We ran evGW0@r²SCAN on Y substituting for Ta in LaTaO4 [Cmc21] (1 in 4) and found that its calculated largest gap near E$_{F}$ is 5.998 eV and its calculated gap between the highest occupied and lowest unoccupied levels is 5.998 eV.
When AgRaSF [P4/nmm] is calculated with N12, the calculated largest gap near E$_{F}$ is 1.469 eV and the calculated gap between the highest occupied and lowest unoccupied levels is 1.469 eV.
When the point defect F$_{\mathrm{O}}$ (1-fold site) in CaSrS$_{2}$O$_{8}$ [P-3m1] (1 in 24) is calculated with PBE0 (remark: doubtful), the calculated largest gap near E$_{F}$ is 3.644 eV.
When the point defect I$_{\mathrm{At}}$ in FrAt [Pm-3m] (1 in 16) is calculated with DD-RSH-CAM, the calculated largest gap near E$_{F}$ is 4.427 eV and the calculated gap between the highest occupied and lowest unoccupied levels is 4.427 eV.
When the point defect Vac$_{\mathrm{Ge}}$ (q = 0) (site 1 of 2) in HfGe$_{2}$SiO$_{8}$ [Pm] (48-atom cell) is calculated with DD-r²SCANH, the calculated largest gap near E$_{F}$ is 1.854 eV, the calculated gap between the highest occupied and lowest unoccupied levels is 0.514 eV, the net spin magnetization integrated over the cell is 4 μB and the maximum atom-resolved spin moment is 0.761 μB.
When the point defect Pd$_{\mathrm{Ta}}$ in cubic double perovskite TaAlSr$_{2}$O$_{6}$ (1 in 4) is calculated with HSE06, the calculated largest gap near E$_{F}$ is 3.326 eV, the calculated gap between the highest occupied and lowest unoccupied levels is 0.000 eV, the net spin magnetization integrated over the cell is 1 μB and the maximum atom-resolved spin moment is 0.070 μB.
When LaK$_{2}$RbBr$_{6}$ [R3] is calculated with RS-DDH, the calculated largest gap near E$_{F}$ is 7.554 eV and the calculated gap between the highest occupied and lowest unoccupied levels is 7.554 eV.
When ilmenite TiNiO$_{3}$ is calculated with LDA (remark: not the ground state), the calculated largest gap near E$_{F}$ is 0.593 eV and the calculated gap between the highest occupied and lowest unoccupied levels is 0.593 eV.
We ran HSE06 on the point defect Cl$_{\mathrm{Ga}}$ in Ga$_{2}$Te$_{5}$ [I4/m] (1 in 8) and found that its calculated largest gap near E$_{F}$ is 0.598 eV and its calculated gap between the highest occupied and lowest unoccupied levels is 0.000 eV. In the lab, Ga2Te5 (I4/m) shows a smallest direct gap of 1.36 eV (film, optical absorption corrected for scattering).
We ran DD-RSH-CAM on Te substituting for Se in SiSe2 [C2/m] (1 in 24) and found that its calculated largest gap near E$_{F}$ is 3.607 eV and its calculated gap between the highest occupied and lowest unoccupied levels is 3.607 eV. When undoped SiSe2 (phase not stated) is measured, the band gap is 2.4 eV.
When In3Ga4Sb7 [I-4m2] is calculated with HSE06, the calculated largest gap near E$_{F}$ is 0.412 eV and the calculated gap between the highest occupied and lowest unoccupied levels is 0.412 eV.
When a neutral Ca vacancy in CaAl2S2Se2 [Cccm] (56-atom cell) is calculated with r²SCAN, the calculated largest gap near E$_{F}$ is 3.692 eV and the calculated gap between the highest occupied and lowest unoccupied levels is 0.000 eV.
When In$_{4}$Zn$_{4}$PO$_{9}$ [R3m] (middle pair) is calculated with HSE06, the calculated largest gap near E$_{F}$ is 0.581 eV, the net spin magnetization integrated over the cell is 2 μB and the maximum atom-resolved spin moment is 0.440 μB.
When Al$_{2}$InP$_{3}$ [R3] is calculated with HSE06, the calculated largest gap near E$_{F}$ is 2.458 eV and the calculated gap between the highest occupied and lowest unoccupied levels is 2.458 eV.
We ran WC on Ir substituting for Rh in InRhF6 [R-3] (1 in 4) and found that its calculated largest gap near E$_{F}$ is 0.989 eV and its calculated gap between the highest occupied and lowest unoccupied levels is 0.989 eV.
We ran r²SCAN on the point defect Bi$_{\mathrm{Mg}}$ in Y$_{2}$MgTe$_{4}$ [I4$_{1}$/amd] (1 in 4) and found that its calculated largest gap near E$_{F}$ is 1.009 eV and its calculated gap between the highest occupied and lowest unoccupied levels is 0.000 eV.
When the point defect Nb$_{\mathrm{Ta}}$ in Ta$_{2}$CaBa$_{3}$O$_{9}$ [P-3m1] (1 in 6) is calculated with B1WC, the calculated largest gap near E$_{F}$ is 4.597 eV and the calculated gap between the highest occupied and lowest unoccupied levels is 4.597 eV.
When Sn$_{2}$MgO$_{5}$ [Cmc2$_{1}$] is calculated with TASK, the calculated largest gap near E$_{F}$ is 3.630 eV and the calculated gap between the highest occupied and lowest unoccupied levels is 3.630 eV.
When MoTl$_{2}$O$_{4}$ [C2] is calculated with HSE06, the calculated largest gap near E$_{F}$ is 4.480 eV and the calculated gap between the highest occupied and lowest unoccupied levels is 4.480 eV.
We ran revPBE0 on M'-TaYO$_{4}$ and found that its calculated largest gap near E$_{F}$ is 6.469 eV and its calculated gap between the highest occupied and lowest unoccupied levels is 6.469 eV. Experimentally, TaYO4 (P2/c) has an optical gap of 5.1 eV (at an unstated temperature, from absorption and luminescence, on a powder).
When the point defect Br$_{\mathrm{Cl}}$ in LuH$_{2}$O$_{2}$Cl [Pnma] (1 in 8) is calculated with DD-RSH-CAM, the calculated largest gap near E$_{F}$ is 7.813 eV and the calculated gap between the highest occupied and lowest unoccupied levels is 7.813 eV.
When monoclinic Ga$_{2}$S$_{3}$ [Cc] is calculated with LDA, the calculated largest gap near E$_{F}$ is 1.757 eV and the calculated gap between the highest occupied and lowest unoccupied levels is 1.757 eV. Experimentally, it has a band gap of 3.4 eV.
When the point defect Pd$_{\mathrm{Cu}}$ in chalcopyrite CuBSe$_{2}$ (25% Pd) is calculated with HSE06 (remark: doubtful), the calculated largest gap near E$_{F}$ is 0.817 eV.
When Ta$_{3}$Ba$_{4}$LiO$_{12}$ [Im-3m] is calculated with HSE06, the calculated largest gap near E$_{F}$ is 4.490 eV and the calculated gap between the highest occupied and lowest unoccupied levels is 4.490 eV.
When SnPt$_{3}$SeS$_{7}$ [Cm] is calculated with r²SCAN, the calculated largest gap near E$_{F}$ is 0.901 eV and the calculated gap between the highest occupied and lowest unoccupied levels is 0.901 eV.
When the point defect Se$_{\mathrm{O}}$ (next to 2 Sn) in K2NiF4-type SnBa$_{2}$O$_{4}$ (1 in 20) is calculated with TPSSh, the calculated largest gap near E$_{F}$ is 3.274 eV and the calculated gap between the highest occupied and lowest unoccupied levels is 3.274 eV.
When Rb2KCoH6 [Fm-3m] is calculated with LDA, the calculated largest gap near E$_{F}$ is 1.517 eV and the calculated gap between the highest occupied and lowest unoccupied levels is 1.517 eV.
We ran DD-r²SCANH on the point defect Bi$_{\mathrm{S}}$ (site 4 of 4) in HgCd$_{4}$S$_{4}$Se [P1] (1 in 12) (remark: doubtful: a hybrid seldom loses a moment, so this one has probably kept a false state from its start) and found that its calculated largest gap near E$_{F}$ is 0.656 eV, its calculated gap between the highest occupied and lowest unoccupied levels is 0.000 eV, its net spin magnetization integrated over the cell is 0.000 μB and its maximum atom-resolved spin moment is 0.000 μB.
When the point defect Vac$_{\mathrm{O}}$ (q = 0) (site 2 of 4) in Ga$_{3}$Cu$_{4}$ScO$_{8}$ [P2/m] (32-atom cell) is calculated with HSE06, the calculated largest gap near E$_{F}$ is 2.577 eV and the calculated gap between the highest occupied and lowest unoccupied levels is 2.577 eV.
When the point defect Sc$_{\mathrm{Y}}$ (next to 6 N and 2 O) in TaYN$_{2}$O [Pmc2$_{1}$] (1 in 8) is calculated with r²SCAN+rVV10, the calculated largest gap near E$_{F}$ is 1.898 eV and the calculated gap between the highest occupied and lowest unoccupied levels is 1.898 eV. In the lab, undoped TaYN2O (alloy, Pnma) shows a band gap of 2.1 eV (diffuse reflectance).
When the point defect H$_{\mathrm{O}}$ (site 3 of 6) in Pt$_{2}$CuCa$_{7}$O$_{12}$ [C2] (1 in 24) is calculated with DSH (remark: doubtful), the calculated largest gap near E$_{F}$ is 4.051 eV.
We ran r²SCANh on the point defect Zr$_{\mathrm{In}}$ in wolframite-type VInO$_{4}$ (1 in 4) and found that its calculated largest gap near E$_{F}$ is 1.581 eV, its calculated gap between the highest occupied and lowest unoccupied levels is 1.044 eV, its net spin magnetization integrated over the cell is 1 μB and its maximum atom-resolved spin moment is 0.947 μB.